First-principles data

| Crystal | Space group | System | Method | Volume [Å³ per atom] | lab value |
|---|---|---|---|---|---|
| orthorhombic YB₃O₆ | Ibam | (100) plane strained biaxially by +2.4% | r²SCAN+SOC | 10.1 | - |
| antiperovskite Sc₃InN | - | - | DFT (LDA) | 16.6 | volume = 17.60 Å³/atom (diffraction) |
| tetragonal SrZrO3 | I4/mcm | - | rigid-ion Morse (force field) | 14.1 | SrZrO3 (Pnma): volume = 13.79 Å³/atom (diffraction) |
| monoclinic CrPS₃ | C2/m | - | rVV10 | 19.4 | - |